First-principles data

C3HSe (P-1) by r2SCAN+D4 => average volume per atom 13.4 Å^3/atom
RhTe2 (Pa-3) by r2SCAN+rVV10 => computed energy gap 0.00 eV; vs experiment: band gap 0 eV (pyrite type, a metal, no gap)
Li2NiGe3 (P63/mmc) by DFT-r2SCAN => average volume per atom 15.3 Å^3/atom
LaPd2Sb2 (P4/nmm) by DFT-r2SCAN => average volume per atom 23.0 Å^3/atom
BiSeI (C2/m) by r2SCAN+rVV10 => average volume per atom 35.9 Å^3/atom; vs experiment: BiSeI (Pnma): volume 32.34 Å³/atom (293 K, diffraction)
NaTmTi2O6 (Pmn21) by DFT-HSE06 (remark: 4f levels left out) => computed energy gap 4.11 eV
B2O5Zn2 (P-1) by DD-r2SCANH with spin-orbit coupling => bandgap difference (lowest direct − fundamental, DD-r2SCANH) 0.01 eV
C3N6Sc2 (R-3c) by DFT-r2SCAN => net magnetization 0.00 μB per atom
rock-salt TaC (Fm-3m) by phonons alone in r2SCAN, at 300 K => electron MFP at 300 K from r²SCAN 3.7 nm
In2Te3Yb (I4/mmm) by the free ion's multiplets => theoretical free-ion effective moment per f ion at 300 K 0.00 μB
CuHfSe5Ta (Cmc21) by r2SCAN+rVV10 => average volume per atom 23.7 Å^3/atom
ordered Rb0.75Na0.25Ge (Cc) by DFT-r2SCAN => net magnetization 0.00 μB per atom
HSi5Th3 (P-62m) by DFT-r2SCAN => net magnetization 0.00 μB per atom
Bi3Mg2Zr3 (P63/mcm) by DFT-PBE => calculated density 8.03 g/cm³, ΔE vs. competing phases 174 meV per atom, E_coh 3.77 eV atom⁻¹, density of states at the Fermi level 0.85 per eV per atom
Bi2KPo2 (R-3m) by r2SCAN+rVV10 => average volume per atom 38.5 Å^3/atom
Mo8P5 (Pm) by DFT-r2SCAN => enthalpy of formation -0.52 eV atom⁻¹